First-principles data

Calculations on monoclinic Sc2(SO4)2(SeO4) [No. 7] with HSE06 yield a calculated energy gap of 6.20 eV.
With r²SCAN+rVV10, we obtain for the (100) surface of CdZnTe2 [I-42d] an E_surf of 0.50 J/m².
Calculations on monoclinic C6O3N6 [No. 4] with HSE06 yield a calculated energy gap of 3.75 eV.
Calculations on a (131)-oriented surface of orthorhombic ScPt2Si [No. 63] with r²SCAN+rVV10 yield an E_surf of 1.98 J/m².
With r2SCAN, we obtain for a (110)-oriented surface of cubic Tl3NbSe4 [No. 217] (remark: may be polar) an E_surf of 0.47 J/m².
With r2SCAN, we obtain for a (001)-oriented surface of monoclinic KMg2Al3Si2O10F2 [No. 5] an ionisation energy of 5.97 eV.
Calculations on tetragonal ordered BeTe0.75Se0.25 [No. 115] with phonons at Γ and the response to a field (r²SCAN+rVV10) yield a static relative permittivity supplied to AMSET of 8.1 and an effective polar-optical-phonon (POP) energy of 62 meV.
With optB86b-vdW, we obtain for trigonal SrMg2N2 [No. 164] a net magnetization of 0.00 μB per atom.
Calculations on trigonal Y3Zr2N4 [No. 164] with r2SCAN yield a minimum plasma energy over polarizations of 2.11 eV, an intermediate-to-maximum principal plasma frequency ratio of 1, a planar-surface α_s of 40 %, a T_vis (daylight, 10 nm thick film) of 50 %, a quasi-static Q_LSPR (−ε_1/ε_2) at 633 nm of 0.87 and an optical reflectivity at a wavelength of 633 nm of 66 %.
With Meep, on r²SCAN+U with the gap of VASP's G₀W₀@r²SCAN, we obtain for orthorhombic nickel(II) tellurite [No. 62] (gap: G0W0, wavelength: 248, period: 100, width: 30, height: 150) a wire grid polarizer contrast ratio at 248 nm of 9.2 dB and an optical transmission through the wire-grid polarizer (WGP) at 248 nm of 70 %.
Calculations on tetragonal AgHg2AlTe4 [No. 121] with HSE06 yield a calculated min. direct gap of 0.92 eV.
With r2SCAN, we obtain for a (10-10)-oriented surface of rhombohedral K3AuS2 [No. 167] an E_surf of 0.36 J/m².
Calculations on SrGa2Sb2O7 [R32] with HSE06 yield a net magnetization of 0.00 μB per atom.
With r2SCAN, we obtain for monoclinic MgPdAu4 [No. 12] a spectral width of the hyperbolic region of 0.00 eV, a CIE 1976 a,b chroma of 7, a lightness index L* of 80, an a* value of 4, a b* of 6 and a minimum plasma energy over polarizations of 6.56 eV.
With r2SCAN, we obtain for orthorhombic ordered Ba0.25Sr0.75O [No. 65] a formation energy from the elements of -2.90 eV atom⁻¹.
Calculations on tetragonal Cd2SnGeAs4 [No. 82] with r2SCAN yield a formation energy from the elements of -0.17 eV atom⁻¹.
Calculations on orthorhombic ScMg3Au2 [No. 26] with r2SCAN yield a density ρ of 7.18 g/cc, a decomposition energy (negative if stable) of 10 meV atom⁻¹, an atomization energy per atom of 3.24 eV atom⁻¹ and a DOS(E_F) of 0.51 per eV per atom.
With HSE06, we obtain for orthorhombic Zn2BeO3 [No. 44] a calculated energy gap of 3.57 eV.
Calculations on YPd2In4 [P4/mmm] with r2SCAN yield a shear modulus μ of 41 GPa and a Young's modulus of elasticity of 107 GPa.
With HSE06+D3, we obtain for Sn2Sb2Te4S [P-3m1] a formation energy from the elements of -0.23 eV atom⁻¹.
With r2SCAN, we obtain for rhombohedral Sr3Rh2 [No. 148] a r.m.s. velocity on the Fermi surface of 2.11 10⁵ m/s, a plasma frequency for light polarized along a of 1.47 eV, a b-axis plasma energy ħω_p of 1.47 eV and a Drude plasma frequency for E ∥ c of 1.60 eV.
Calculations on calcium metagermanate perovskite [No. 62] with r2SCAN yield a largest eigenvalue of κ_lat (r2SCAN, phonon BTE, T = 300 K) of 9.29 W/m·K.
With r2SCAN, we obtain for ThSbTe [P4/nmm] a logarithmic average phonon frequency ω_log in r2SCAN of 10.9 meV, a clean-limit London penetration depth (r2SCAN) of 56 nm, a ξ_0 (clean limit, r2SCAN) of 5319 nm and a twice the first moment of the Eliashberg function α²F(ω) in r2SCAN of 56 meV².
With G₀W₀@r²SCAN, we obtain for RaRhP [P213] a G0W0 quasiparticle lifetime of electrons 2 eV above the Fermi level of 10.0 fs, an inelastic mean free path (IMFP) of 2 eV electrons from G₀W₀ of 2.2 nm, an inelastic mean free path (IMFP) of 5 eV electrons from G₀W₀ of 0.8 nm, an inelastic lifetime τ of 2 eV holes in the G0W0 approximation of 4.9 fs and a G0W0 hole inelastic mean free path at 2 eV of 0.4 nm.
Calculations on rhombohedral NiCu6Zn12 [No. 148] with r²SCAN+rVV10 yield a spectral width of the hyperbolic region of 0.00 eV, a CIE 1976 a,b chroma of 4, a lightness index L* of 87, an a* value of -2, a b* of 4 and a minimum plasma energy over polarizations of 5.70 eV.
With r2SCAN, we obtain for monoclinic PbPdBr6 [No. 15] a formation energy from the elements of -0.59 eV atom⁻¹.
Calculations on monoclinic Cd2Sn2AsP3 [No. 5] with r2SCAN yield a κ_ph,a (300 K, r2SCAN BTE) of 13.16 W/m·K, a lattice thermal conductivity along the b axis at 300 K (BTE, r2SCAN) of 11.93 W/m·K, a κ_L,c(300 K) from DFT (r2SCAN) + phonon BTE of 13.01 W/m·K, a Λ_50 at 300 K (phonon BTE, r2SCAN) of 374.9 nm, an isotropic average of the lattice thermal conductivity tensor at 300 K without isotopic disorder (phonon Boltzmann equation, r2SCAN meta-GGA) of 13.16 W/m·K and a four-phonon contribution to the total scattering rate of heat-carrying phonons at 300 K (BTE, r2SCAN) of 15.2 %.
Calculations on rhombohedral Ba3Dy4O9 [No. 155] with r²SCAN0 (remark: 4f levels left out) yield a calculated energy gap of 5.75 eV.
With r2SCAN, we obtain for cubic Mn3Sn [No. 225] a volume of 16.3 Å³/atom. As measured, Mn3Sn (P63/mmc) has a volume of 15.77 Å³/atom (diffraction).
Calculations on tetragonal dihafnium silicide [No. 140] with the bands' velocities (r²SCAN, with PBEsol's spin-orbit correction) yield a bare plasma frequency from the r2SCAN functional, after any correction for spin-orbit effects of 3.47 eV.
With r2SCAN, we obtain for triclinic BiTiO4 [No. 2] a κ_ph,a (300 K, r2SCAN BTE) of 3.29 W/m·K, a lattice thermal conductivity along the b axis at 300 K (BTE, r2SCAN) of 2.72 W/m·K, a κ_L,c(300 K) from DFT (r2SCAN) + phonon BTE of 2.85 W/m·K, a Λ_50 at 300 K (phonon BTE, r2SCAN) of 31.7 nm, an isotropic average of the lattice thermal conductivity tensor at 300 K without isotopic disorder (phonon Boltzmann equation, r2SCAN meta-GGA) of 2.97 W/m·K and a four-phonon contribution to the total scattering rate of heat-carrying phonons at 300 K (BTE, r2SCAN) of 8.7 %.
With r2SCAN, we obtain for orthorhombic Sb4S3 [No. 62] a shear modulus μ of 4 GPa and a Young's modulus of elasticity of 10 GPa.